{"formula": "chalcopyrite ZGP", "sg": "I-42d", "xc": "hybrid DFT (HSE06)", "volume [A^3/atom]": 20.1, "measured": "volume = 20.05 Å³/atom (diffraction)"}
{"formula": "tetragonal TaPb2CGe2", "sg": "I-4m2", "xc": "DFT (r2SCAN)", "volume [A^3/atom]": 23.0}
{"formula": "K3NaMoWO8", "sg": "P3m1", "case": "+0.5% uniaxial strain along [11-20]", "xc": "r2SCAN+D3(BJ)-ATM", "volume [A^3/atom]": 16.7}
{"formula": "orthorhombic GaAlPSb", "sg": "Pmm2", "case": "under biaxial strain of +2% in the (010) plane", "xc": "PET-MAD-S 1.6 (machine-learned potential)", "volume [A^3/atom]": 25.2}
{"formula": "cubic Fr2NaGaF6", "sg": "Fm-3m", "xc": "PET-MAD-S 1.6 (machine-learned potential)", "volume [A^3/atom]": 17.6}
{"formula": "orthorhombic Mg2PdZn", "sg": "Immm", "xc": "SevenNet-0 (machine-learned potential)", "volume [A^3/atom]": 16.8}
{"formula": "L12 NiAu3", "sg": "Pm-3m", "xc": "DFT (PBEsol)", "volume [A^3/atom]": 15.4}
{"formula": "cubic gallium(II) selenide (GaSe)", "sg": "Fm-3m", "xc": "OFR2", "volume [A^3/atom]": 20.0, "measured": "GaSe (P63/mmc): volume = 24.13 Å³/atom (diffraction)"}
{"formula": "rhombohedral TiNb5C3", "sg": "R3", "xc": "hybrid DFT (HSE06)", "volume [A^3/atom]": 13.7}
{"formula": "CuNiSn4", "sg": "R-3m", "xc": "BEEF-vdW", "volume [A^3/atom]": 22.4}
{"formula": "orthorhombic Si2Ge3C", "sg": "Imm2", "xc": "GFN1-xTB (tight binding)", "volume [A^3/atom]": 19.5}
{"formula": "cubic Ca6SnO8", "sg": "Fm-3m", "xc": "MS1", "volume [A^3/atom]": 14.8}
{"formula": "hexagonal AlCd", "sg": "P-6m2", "case": "3/3 superlattice", "xc": "HSE12s", "volume [A^3/atom]": 19.8}
{"formula": "tetragonal Rb2Cd2F4BrCl", "sg": "I4mm", "xc": "DFT (PBEsol)", "volume [A^3/atom]": 23.3}
{"formula": "rhombohedral Mn3Ag3O4", "sg": "R-3m", "xc": "PET-OMat-S (machine-learned potential)", "remark": "not the ground state", "volume [A^3/atom]": 18.6}
{"formula": "orthorhombic Al4NPAs2", "sg": "Amm2", "xc": "HISS", "volume [A^3/atom]": 18.4}
{"formula": "Y2Co2RhGe", "sg": "C2/m", "xc": "hybrid DFT (HSE06)", "volume [A^3/atom]": 16.2}
{"formula": "rhombohedral ZnAlAsSe", "sg": "R3m", "case": "under biaxial strain of -1% in the (0001) plane", "xc": "BEEF-vdW", "volume [A^3/atom]": 23.5}
{"formula": "cubic GeSi5N8", "sg": "F-43m", "case": "-1.6% [111] uniaxial strain", "xc": "DFT (r2SCAN)", "volume [A^3/atom]": 8.4}
{"formula": "cubic Co3Ni", "sg": "Pm-3m", "case": "pressurized to 3 GPa", "xc": "HISS", "volume [A^3/atom]": 11.1}
{"formula": "tetragonal Ca3SnSe4", "sg": "P4/mmm", "case": "pressurized to 0.5 GPa", "xc": "HISS", "volume [A^3/atom]": 26.3}
{"formula": "triclinic In2AlGaSe6", "sg": "P1", "case": "pressurized to 4 GPa", "xc": "DFT (r2SCAN)", "volume [A^3/atom]": 24.9}
{"formula": "orthorhombic Mg3CdO4", "sg": "Pmmm", "case": "+1.5% [100] uniaxial strain", "xc": "DFT (r2SCAN)", "volume [A^3/atom]": 10.5}
{"formula": "orthorhombic Ga4AlSb4As", "sg": "Imm2", "xc": "rMS-RPBEl", "volume [A^3/atom]": 28.4}
{"formula": "PdAu2In", "sg": "I-4m2", "xc": "DFT (PBEsol)", "volume [A^3/atom]": 17.0}
{"formula": "tetragonal TaPtNi2", "sg": "I4/mmm", "xc": "DFT (r2SCAN)", "volume [A^3/atom]": 13.3}
{"formula": "Ru2RhNiAl4", "sg": "Pmm2", "case": "-2% uniaxial strain along [100]", "xc": "MACE-MPA-0 (machine-learned potential)", "volume [A^3/atom]": 13.1}
{"formula": "monoclinic ZnCd2C3N6", "sg": "C2/m", "xc": "DFT (r2SCAN)", "volume [A^3/atom]": 12.3}
{"formula": "MgMoS4", "sg": "P2/c", "xc": "DFT (r2SCAN)", "volume [A^3/atom]": 20.4}
{"formula": "tetragonal MgLa2SiO6", "sg": "I4/m", "case": "under biaxial strain of -2.4% in the (001) plane", "xc": "MACE-MPA-0 (machine-learned potential)", "volume [A^3/atom]": 11.0}
{"formula": "orthorhombic TaW3", "sg": "Immm", "xc": "DFT (PBEsol)", "volume [A^3/atom]": 16.1}
{"formula": "rhombohedral BaAu3", "sg": "R-3m", "xc": "r2SCAN+SOC", "volume [A^3/atom]": 26.1}